DFT results

Crystal	Space group	Case	experimental value	Functional	Remark	Result
CaSe2O5	C2/c, no. 15	-	-	r2SCAN	doubtful	electron effective mass m* 1.77 mₑ
SO2	Aea2, no. 41	-	volume = 18.45 Å³/atom (143 K, diffraction)	r2SCAN+D3(BJ)	-	average volume per atom 16.9 Å³/atom
alpha-CdP2	-	+1% biaxial strain in the (100) plane	unstrained CdP2 (P43212): band gap = 2.02 eV (single crystal, 293 K)	optB88-vdW	-	calculated E_g^dir 1.643 eV
beta-acetonitrile (C2H3N)	Cmc21, no. 36	at 2 GPa	-	PBEsol+D3	-	calculated E_g^dir 6.558 eV
Sc2Se2Te	Immm	-	-	LDA	doubtful: the gap is so narrow that the bands may be inverted	electron effective mass m* 0.38 mₑ
BaSr2CaS4	Cmmm, no. 65	-2% biaxial strain in the (001) plane	-	PBEsol	doubtful	electron effective mass m* 0.40 mₑ
Hg2Mg5S4Se3	R3m, no. 160	+4.5% biaxial strain in the (11-20) plane	-	PET-MAD-S 1.6+D3(BJ) (machine-learned potential)	-	energy difference ΔE with respect to the unstrained lattice 25.36 meV/atom; average in-plane stress (tensile positive) 3.740 GPa
In2Ga2P3As	Pm, no. 6	+1.5% biaxial strain in the (001) plane, other dimensions held	-	r2SCAN+rVV10	-	calculated E_g^dir 0.552 eV
Zr4FePdP2	Pm, no. 6	-	-	PET-OMat-S (machine-learned potential)	-	E_form -0.91 eV atom⁻¹
La4Au3Ag	Pmm2, no. 25	-	-	r2SCAN	-	Debye temperature Θ_D from the average sound velocity 134.8 K
Mn5Rh	Cmmm, no. 65	-	-	MACE-MPA-0 (machine-learned potential)	-	average volume per atom 12.0 Å³/atom
Ga6N2P3As	P3m1	-	-	optPBE-vdW	-	calculated band-gap energy 0.00 eV
Ta3Ni4	I4/mmm	-	-	r2SCAN	-	cell length a 3.143 Å; unit-cell parameter c 19.38 Å; calculated density 13.49 g cm⁻³; average nearest-neighbour interatomic distance 2.574 Å; minimum first-shell distance around Ta 2.574 Å; largest Ta–ligand distance in the first coordination shell 3.144 Å
InAl4BP6	Cm, no. 8	-	-	LDA	-	average volume per atom 19.2 Å³/atom
BaZrV2O8	P-3m1, no. 164	-	-	PET-OMat-S (machine-learned potential)	without LO-TO splitting	maximum zone-center phonon frequency (no LO-TO splitting) 944 cm⁻¹
ordered Hf0.2Ti0.8N	I4/mmm, no. 139	+0.75% uniaxial strain along [110]	-	r2SCAN	-	cell length a 3.055 Å; unit-cell parameter c 21.52 Å; calculated density 7.275 g cm⁻³; average nearest-neighbour interatomic distance 2.097 Å; minimum first-shell distance around Ti 2.061 Å; largest Ti–ligand distance in the first coordination shell 2.275 Å
ZrTaV4	I212121, no. 24	-	-	PET-OMAD-S (machine-learned potential)	-	bulk modulus 149 GPa
AgNCO	Cmcm, no. 63	-	-	rVV10	-	Hill shear modulus 5.64 GPa; Young's modulus (Voigt–Reuss–Hill average) 15.59 GPa; Voigt-Reuss-Hill Poisson ratio ν_VRH 0.381
CaYLi2Ga2	P-3m1	-	-	PET-OMat-S (machine-learned potential)	-	average volume per atom 22.7 Å³/atom
In4Hf2GeO12	P1, no. 1	-	-	PET-MAD-S 1.6 (machine-learned potential)	without LO-TO splitting	maximum zone-center phonon frequency (no LO-TO splitting) 761 cm⁻¹
Rh2ZnAuBi8	I4/mmm	-	-	OFR2	-	calculated band-gap energy 0.00 eV
TaNb2Si6	P1, no. 1	-	-	PBEsol+DMFT	-	max. long-lived d moment (PM state) 0.067 Bohr magnetons; maximum instantaneous local moment of a d shell 1.710 Bohr magnetons; effective mass enhancement 1.043
NiV2Si2	P4/mbm, no. 127	-	-	SevenNet-0 (machine-learned potential)	-	lowest zone-center optical phonon frequency (negative if imaginary) 127.6 cm⁻¹
ordered Ge0.5Si0.5O2	Cmmm, no. 65	-	-	MACE-MPA-0 (machine-learned potential)	-	E_form -2.27 eV atom⁻¹
TiCo6Ge6	P6/mmm, no. 191	-2.25% uniaxial strain along [0001]	-	PBEsol	-	average volume per atom 12.4 Å³/atom
Al6P3AsSb2	P3m1, no. 156	on the lattice of Ga6P3AsSb2	-	PBEsol	doubtful: the gap is so narrow that the bands may be crossed or inverted	calculated band-gap energy 0.12 eV
Zr6CrSb2	P-62m	-1% uniaxial strain along [1-100]	-	HISS	-	N(E) within ~0.2 eV of E_F 0.396 states/eV per atom; energy difference ΔE with respect to the unstrained lattice 0.966 meV/atom; σ (uniaxial, tension positive) -1.538 GPa
TbOF	Cmme, no. 67	-	-	WC	-	net magnetic moment μ 0.00 μ_B/atom
W3TaS8	P-6m2	-	-	GFN1-xTB (tight binding)	without LO-TO splitting	maximum zone-center phonon frequency (no LO-TO splitting) 448 cm⁻¹
BiOI	-	sheet	-	HSE06@PBE	-	E_vac − E_VBM 6.84 eV
ZrSnPtTe6	Cm, no. 8	-	-	r2SCAN	-	calculated density 6.820 g cm⁻³; average nearest-neighbour interatomic distance 2.800 Å; cell length a 15.94 Å; lattice parameter b 4.058 Å; unit-cell parameter c 9.264 Å; interaxial angle β in the conventional cell 108.0 degrees
C16H22O8	P-1, no. 2	at 3 GPa	-	r2SCAN+D3(BJ)	-	lowest zone-center optical phonon frequency (negative if imaginary) 73.37 cm⁻¹